1. Ga2AlAs3 (Imm2): HSE06@PBE theoretical Eg 1.62 eV
2. ordered In0.5Al0.5N (P3m1, no. 156): PET-MAD-S 1.6 (machine-learned potential) volume 12.9 Å³ per atom
3. NaCuTaNbO6 (R3, no. 146): SevenNet-l3i5 (machine-learned potential) volume 11.8 Å³ per atom
4. ordered Ba0.5Ca0.5 (Pm-3m, no. 221): PBE (remark: without LO-TO splitting) top zone-centre optical mode 124 1/cm
5. Ag3Al5 (Amm2, no. 38), under uniaxial strain of +2.25% in the [001] direction, other dimensions fixed: EAM (force field) strain energy 3.225 meV per atom, axial stress under uniaxial loading (tensile positive) 2.505 GPa
6. Ag2CrF5 (C2/c): PBE+U net magnetic moment μ 0.00 Bohr magnetons per atom
7. ordered WSe1.25Te0.75 (Cm, no. 8), +1.6% isotropic strain within the (100) plane: PBE+D3(BJ) hole effective mass (harmonic mean over directions) 0.901 mₑ, strain energy 6.503 meV per atom, direction-averaged in-plane stress σip (positive for tension) 2.996 GPa
8. zirconium germanate (I-4m2, no. 119): rigid-ion Morse (force field) (remark: doubtful: it relaxed to a cell whose proportions differ from the given one's by over 8%) volume 12.3 Å³ per atom [measured: ZrGeO4 (I41/a): volume = 10.41 Å³/atom (diffraction)]
9. ZrPtGe (F-43m, no. 216), at a pressure of 2 GPa: PBEsol (remark: without LO-TO splitting) top zone-centre optical mode 218 1/cm
10. InBCO, sheet: PET-OMat-S (machine-learned potential) (remark: without LO-TO splitting) top zone-centre optical mode 771 1/cm
11. InB2N3 (Cm, no. 8): PBE volume 11.1 Å³ per atom
12. IrCo2NiAl4 (Pmmm, no. 47), (001) biaxial strain, ε∥ = -2.25%, ε⊥ = 0: r2SCAN (remark: doubtful) strain energy 18.17 meV per atom, direction-averaged in-plane stress σip (positive for tension) -11.21 GPa